manganese(II) bromide in C2/m by DFT (LDA) => atomic volume 24 Å3/atom
Ge2InSbTe5 in Cm by DFT-r2SCAN => atomic volume 32 Å3/atom
ordered Sc₀.₅In₀.₅N in C2/m, uniaxial strain ∥ [001]: +0.8% by DFT-PBE => E_strained − E_unstrained 0.569 meV/atom, σ (uniaxial, tension positive) 1.986 GPa
Rb4GeS4 in P-43m, -3% biaxial strain in the (001) plane by DFT-PBEsol => calculated band gap 2.3 eV
RuPd₂Co₃Si₃ in Amm2 by DFT-PBEsol => near-Fermi-level density of states (DOS, window half-width ≈ 0.2 eV) 0.878 states/eV per atom, electron spin polarization in an energy window around E_F -30.19 %, maximum local spin moment 0.789 μB
Pt₃Ni₃GeSi₂ in P6̄ by TPSS => near-Fermi-level density of states (DOS, window half-width ≈ 0.2 eV) 0.254 states/eV per atom
Rh₃Co₃Al₂ in P6̄m2 by DFT-r2SCAN => total magnetic moment per atom 0.9 μB/atom
ordered MgSn₀.₅Ge₀.₅N₂ in Pc, uniaxial strain ∥ [001]: +2% by DFT-PBE => CBM effective mass 0.21 m0
β-silicon nitride, pressurized to 20 GPa by HSE06@PBE => calculated band gap 6.0 eV; vs measured: Si3N4 (amorphous) at ambient pressure: band gap 5.0 eV (298 K)
W₂Rh₂C in R3̄m by DFT-PBEsol => atomic volume 13 Å3/atom
InAlN2 in P3m1, +1.5% biaxial strain in the (0001) plane by MACE-MPA-0 (machine-learned potential) => E_strained − E_unstrained 5.045 meV/atom, average in-plane stress (tensile positive) 3.920 GPa
GeSi₂N₄ in Pm, uniaxial strain ∥ [010]: -1.5% by GFN1-xTB (tight binding) => E_strained − E_unstrained 2.561 meV/atom, σ (uniaxial, tension positive) -4.657 GPa
SiSSe in P3m1 by PET-MAD-S 1.6+D3(BJ) (machine-learned potential) => K_0 49 GPa
SrPbTiSnO6 in Pmm2 by DFT-r2SCAN (remark: doubtful) => CBM effective mass 1.13 m0
ordered Sn₀.₂₅Si₀.₇₅ in P3m1, at the lattice parameters of GeSi₃ by PET-MAD-S 1.6 (machine-learned potential) => C44 28.45 GPa, Hill-averaged Poisson ratio 0.355, polycrystalline longitudinal elastic wave velocity v_l 6.496 km/s, polycrystalline transverse sound velocity 3.078 km/s, Θ_D (elastic) 375.0 K
beta-silver telluride in P2₁/c by MACE-MPA-0 (machine-learned potential) => atomic volume 24 Å3/atom; vs measured: volume 22.61 Å³/atom (diffraction)
rutile magnesium fluoride by DFT-PBE => directionally averaged hole effective mass (harmonic mean) 3.106 m0
ordered Ba₀.₅Sr₀.₅ZrO₃ in Pmm2 by PBE+U => CBM effective mass 0.61 m0
Ti in P6/mmm by PET-OMAD-S (machine-learned potential) => Voigt–Reuss–Hill shear modulus 51.66 GPa, E_VRH 132.6 GPa, energy relative to hcp -19.96 meV/atom, Hill-averaged Poisson ratio 0.283, polycrystalline longitudinal elastic wave velocity v_l 5.946 km/s, polycrystalline transverse sound velocity 3.270 km/s; vs measured: shear modulus 60 GPa (polycrystal, resonant ultrasound), Young's modulus 152 GPa (polycrystal, resonant ultrasound); Ti (P63/mmc): Poisson's ratio 0.34 (>99% purity), longitudinal speed of sound 6100 m/s, or 6.1 km/s (298 K), transverse speed of sound 3.1 km/s (iodide titanium crystal bar)
Ti₄AlN₅ in R3̄m, at the lattice parameters of Sc₄AlN₅ by DFT-PBE => mean nearest-neighbour (NN) spacing 2.190 Å, average Ti-site bond length (6 nearest neighbors) 2.230 Å
cubic rubidium germanium iodide by DFT-r2SCAN => directionally averaged hole effective mass (harmonic mean) 0.043 m0
orthorhombic perovskite barium titanate, uniaxial strain ∥ [100]: +3% by GW (G0W0@PBE) => calculated band gap 3.7 eV; vs measured: BaTiO3 (P4mm): band gap 3.2 eV (undoped)
ordered Sn₀.₂₅Ge₀.₇₅O₂ in C2 by SevenNet-0 (machine-learned potential) => atomic volume 17 Å3/atom
ordered GaAs₀.₇₅P₀.₂₅ in P4̄3m by CHGNet 0.3.0 (machine-learned potential) => K_0 52 GPa